Simulation summary

Bi2STeBr2 (P3m1) by r2SCAN+D3(BJ) → orientationally averaged effective hole mass (harmonic average) 1.309 m_0
Al2Zn2Se5 (P-3m1) by SCAN → calculated E_g^dir 0.967 eV
AgRbF2 (R-3m) by HSE06 → volume 26.3 A^3/atom
ScAuGe (F-43m) by mBEEF → calculated E_gap 0.41 eV
AsP3O4F4 (P1) by DD-RSH-CAM → calculated E_g^dir 7.556 eV
Al2Ag2La (I4/mmm), +1.5% (110) biaxial strain by PBEsol (remark: without LO-TO splitting) → ω_max(Γ) 327 1/cm
Ru3W (Pmmn) by PBEsol (remark: without LO-TO splitting) → ω_max(Γ) 237 1/cm
ordered Zr0.5Ti0.5O2 (C2), +3% (001) biaxial strain by DD-PBE0 → calculated E_gap 4.80 eV [measured: unstrained Zr0.5Ti0.5O2 (alloy, Pbcn): band gap 3.65 eV (diffuse reflectance at room temperature)]
GaZn2CuTe4 (I-42m), +1.6% (100) biaxial strain by MACE-MPA-0 (machine-learned potential) → ΔE vs. the undeformed cell 2.539 meV per atom, mean in-plane stress σ_∥ (positive = tensile) 0.861 GPa
PtBa2O4 (Pbam) by vdW-DF-cx → volume 15.9 A^3/atom
MnPrSi (P4/nmm), same cell size and shape as PrRhSi by PBEsol → mean nearest-neighbour (NN) spacing 2.583 Å, mean distance d_avg of the 4 nearest atoms from the Mn site 2.373 Å
SiGe3S4Se4 (Imm2) by rev-vdW-DF2 → calculated E_gap 1.09 eV
Zn2BeMgTe4 (P3m1) by PBEsol (remark: without LO-TO splitting) → ω_max(Γ) 458 1/cm
gray antimony (Sb), +1.5% (10-10) biaxial strain by PET-OMAD-S (machine-learned potential) (remark: without LO-TO splitting) → ω_max(Γ) 138 1/cm [measured: unstrained Sb (rhombohedral beta-antimony, R-3m): highest zone-centre phonon 150.1 cm⁻¹ (Raman microscopy)]
ordered Mg0.75Zn0.25O (C2/m), -0.75% (100) biaxial strain by rigid-ion Morse (force field) → volume 9.3 A^3/atom
B4N3P (Pm) by LDA (remark: doubtful: it includes the strain energy of another functional's geometry) → ΔH_f -1.03 eV atom⁻¹
scheelite NbYO4, +2.4% (001) biaxial strain by PET-OMAD-S (machine-learned potential) → ΔE vs. the undeformed cell 13.39 meV per atom, mean in-plane stress σ_∥ (positive = tensile) 7.025 GPa
RbHgInF6 (P312) by PBEsol → C33 22.19 GPa, C44 10.48 GPa, Poisson's ratio from the Hill-averaged bulk and shear moduli 0.343, longitudinal acoustic velocity (polycrystalline average) 2.815 km/s, speed of sound (shear waves, polycrystal) 1.376 km/s, Debye temperature from elastic constants 170.3 K
Li2ZrO3 (Cmmm) by LDA → ΔH_f -3.12 eV atom⁻¹ [measured: Li2ZrO3 (C2/c): formation enthalpy -1762.3 kJ/mol (298 K)]
vacancy-ordered double perovskite SnRb2Cl6 (Fm-3m), uniaxial [001] strain of +1% by PBEsol → static ε_r 7.9
α-quartz GeO2 (P3121), +3% biaxial strain in the (0001) plane by r2SCAN → static ε_r 5.8 [measured: unstrained GeO2 (P42/mnm): static permittivity 14.5 (single crystal, in the basal plane, infrared reflectance)]
MgTaN2 (R-3m) by PBEsol → mean density of states in a window of roughly ±0.2 eV centred on E_F 0.258 states/eV per atom, average Fermi velocity 6.779 10⁵ m/s, G_H 160.6 GPa, E_Hill 391.2 GPa, C11 495.1 GPa, C12 123.5 GPa
AuV2 (C2/m), uniaxial [001] strain of -2.4% by PBEsol (remark: without LO-TO splitting) → ω_max(Γ) 313 1/cm
TaBaP2 (R-3m) by LDA → ΔH_f -0.83 eV atom⁻¹